{"compound": "Sn₂Ba", "space_group": "P3̄m1, No. 164", "system": "(011̄1)-oriented surface", "method": "PBE", "surface energy [J/m2]": 0.4}
{"compound": "Zn₂AgPd", "space_group": "Fm3̄m, No. 225", "method": "r2SCAN", "net moment [μB/atom]": 0.0}
{"compound": "Ge(110) covered with 3 atomic planes of ZnS and topped with Ca", "method": "PBEsol", "log10 of the density of mid-gap states [per eV and cm²]": 13.28, "work of separation [J/m²]": 1.16}
{"compound": "La₂CN₃Cl", "space_group": "Cmmm, No. 65", "method": "r2SCAN", "density [g/cm³]": 4.77, "energy above competing phases [meV/atom]": -96, "cohesive energy [eV/atom]": 6.05}
{"compound": "ZrCoP", "space_group": "Pnma", "method": "r2SCAN", "volume [Å³/atom]": 14}
{"compound": "LaRh2As2", "space_group": "P4/nmm", "expt.": "band gap 0 eV (tetragonal CaBe2Ge2-type, metallic, no gap)", "method": "r2SCAN+rVV10", "calculated band gap [eV]": 0.0}
{"compound": "Pd₃SrH", "space_group": "Pm3̄m, No. 221", "method": "r2SCAN+rVV10", "net moment [μB/atom]": 0.0}
{"compound": "Al₄₄Ga₂In₂N₄₈ doped with carbon and strained to +2%", "method": "VASP (PBEsol, Makov-Payne)", "(+/−) depth [eV]": 0.512, "correlation energy U [eV]": 0.151}
{"compound": "Cs4Au7Sn2", "space_group": "R-3m", "system": "(01-15) surface", "method": "PBE", "remark": "perhaps lowered by a distortion", "surface energy [J/m2]": 0.3}
{"compound": "Be4AsTe2I", "space_group": "I-4", "method": "r2SCAN+rVV10", "energy of formation [eV/atom]": -0.4}
{"compound": "Er4VHO3(C2O4)2(HPO3)3·8H2O", "space_group": "P1", "method": "r2SCAN", "energy of formation [eV/atom]": -1.8}
{"compound": "Pb₆Rh₂Cs", "space_group": "P4/mbm, No. 127", "method": "PBE", "density [g/cm³]": 9.29, "energy above competing phases [meV/atom]": 20, "cohesive energy [eV/atom]": 3.42, "states at Fermi level [per eV per atom]": 0.59}